r2SCAN+rVV10 gives Ba2PtAl (R3m) a DOS within ~0.2 eV of EF of 1.029 states/eV per atom and a mean Fermi speed of 2.857 10⁵ m/s.
PBEsol gives Ge4Si5C3 (P3m1) ((0001)-plane biaxial strain: +0.8%) a DOS within ~0.4 eV of EF of 0.148 states/eV per atom, an energy relative to the unstrained structure of 1.001 meV per atom and an average of the two in-plane principal stresses (tension taken as positive) of 1.440 GPa.
HSE06 gives AuSbS (C2/m) a computed band gap of 0.00 eV.
LDA predicts that Pt3PdTe8 (R-3m) (on the lattice of Pt3PdSe8) has a DOS within ~0.4 eV of EF of 0.447 states/eV per atom.
r²SCAN gives WSn3S5Se3 (Cm) a DOS within ~0.4 eV of EF of 0.384 states/eV per atom.
r2SCAN+rVV10 gives NbWSe5 (P21/m) (+2.4% biaxial strain in the (100) plane) a longest W–X distance (X = first-shell neighbor) of 2.833 Å and a lattice strain perpendicular to the (100) planes of -2.315 %.
PBEsol gives Cd2GaBiO6 (R3) (using the Mg2GaBiO6 cell parameters) an average nearest-neighbor distance of 1.969 Å and a mean distance between the cadmium site and the 6 closest atoms of 2.277 Å.
HSE06 gives AcInOS2 (P4/nmm) an E_form of -1.96 eV atom⁻¹.
r²SCAN gives SrMgLi2Ga2 (P-3m1) a mean atomic volume of 22.2 Å³/atom.
BEEF-vdW predicts that Ti4CoGa3 (Pmm2) has a DOS within ~0.2 eV of EF of 0.822 states/eV per atom.
PET-OMat-S (machine-learned potential) gives MgCoSn (P4/nmm) (using the MgCoGe cell parameters) a polycrystalline shear modulus in the Voigt-Reuss-Hill approximation of 29.52 GPa, an E_VRH of 83.17 GPa, a C11 of 237.7 GPa, a C12 of 129.6 GPa, a C13 of 91.39 GPa and a C33 of 263.5 GPa.
BEEF-vdW gives C5H6O2 (P2_1/c) a computed band gap of 2.94 eV.
HSE06 gives Ga4Al3SbAs6 (R3m) a cell parameter a of 4.064 Å, a cell parameter along the c axis of 69.74 Å, a mass per unit volume of 4.650 g/cm³, an average nearest-neighbor distance of 2.470 Å, a shortest As–neighbor distance in the first coordination shell of 2.455 Å and a longest As–X distance (X = first-shell neighbor) of 2.481 Å.
optB88-vdW predicts that AgPd2Zn (Fm-3m) (using the MgPd2Zn cell parameters) has a computed band gap of 0.00 eV.
PET-OMat-S (machine-learned potential) gives Cd8S5Se2Te (P3m1) a C44 of 11.66 GPa, a Voigt-Reuss-Hill Poisson ratio ν_VRH of 0.358, a longitudinal sound speed in the polycrystalline material of 3.693 km s⁻¹, a polycrystalline transverse sound velocity of 1.736 km s⁻¹ and a Debye temperature derived from elastic moduli of 191.1 K.
HSE06 predicts that Fr2PdF6 (Fm-3m) has a mean atomic volume of 22.4 Å³/atom.
rev-vdW-DF2 predicts that TiRuAl (Amm2) (+3% strain along [001], no Poisson relaxation) has a DOS within ~0.4 eV of EF of 1.005 states/eV per atom, an energy relative to the unstrained structure of 9.714 meV per atom and a uniaxial stress (tension positive) of 6.852 GPa.
r²SCAN gives Ca2Zn7Al (P-4m2) (using the Sr2Zn7Al cell parameters) a DOS within ~0.2 eV of EF of 0.427 states/eV per atom.
PET-MAD-S 1.6+D3(BJ) (machine-learned potential) predicts that MgZn3Se4 (P-43m) has a mean atomic volume of 23.2 Å³/atom.
PET-OMAD-S (machine-learned potential) gives NbVReMoB4 (Amm2) (+0.5% biaxial strain in the (100) plane) a mean atomic volume of 10.1 Å³/atom.
LDA gives MnPd2Ni (P4/mmm) (remark: not the ground state) a B0 of 172 GPa.
r²SCAN predicts that K2PdCd2Cl8 (C2/m) (remark: doubtful) has a directional harmonic mean hole mass ⟨1/mh*⟩⁻¹ of 3.911 m0.
r²SCAN gives Cs4CdSc2Cl12 (R-3m) (+3.38% shear deformation between [11-20] and [1-100]) (remark: doubtful) an electron effective mass m* of 2.38 m0.
PBEsol gives Ti3TaAl2N2 (P-3m1) (P-3m1 ordered phase, 17% dissimilar pairs) a DOS within ~0.4 eV of EF of 0.419 states/eV per atom and a total energy with respect to the P3m1-ordered phase of 0.055 meV per atom.
HSE06 predicts that Zn4Sn3SiP8 (C2) has a mean atomic volume of 21.8 Å³/atom.
PET-OMat-S (machine-learned potential) gives Ag3Ga2InSeS5 (P1) a polycrystalline shear modulus in the Voigt-Reuss-Hill approximation of 18.33 GPa, an E_VRH of 49.50 GPa, a Voigt-Reuss-Hill Poisson ratio ν_VRH of 0.350, a longitudinal sound speed in the polycrystalline material of 4.083 km s⁻¹, a polycrystalline transverse sound velocity of 1.960 km s⁻¹ and a Debye temperature derived from elastic moduli of 228.4 K.
Measurements on Br (Cmce) at ambient pressure find a volume of 32.57 Å³/atom (123 K, diffraction). r2SCAN+D3(BJ) predicts that Br (Cmce) (under an applied pressure of 2 GPa) has a mean atomic volume of 27.9 Å³/atom.
r²SCAN gives GaBAs2 (R3m) a mean atomic volume of 18.1 Å³/atom.
PBEsol predicts that HfInTe2 (R-3m) (on the lattice of HfInSe2) has a DOS within ~0.2 eV of EF of 0.427 states/eV per atom and a mean Fermi speed of 7.303 10⁵ m/s.
In experiments on NbO2 (I41/a) at ambient pressure, the volume is 11.72 Å³/atom (diffraction). r²SCAN predicts that α-NbO2 (under an applied pressure of 3 GPa) has a mean atomic volume of 11.6 Å³/atom.
PBEsol predicts that Fe2ZnAl (I4/mmm) (NSP calculation) has a mean atomic volume of 11.8 Å³/atom.
WC predicts that MnFePtNi9 (P4mm) ((001)-plane biaxial strain: -3.6%) has a DOS within ~0.4 eV of EF of 1.148 states/eV per atom, a spin polarisation near the Fermi level of -30.82 % and a largest single-site spin moment (m_max) of 3.183 μ_B.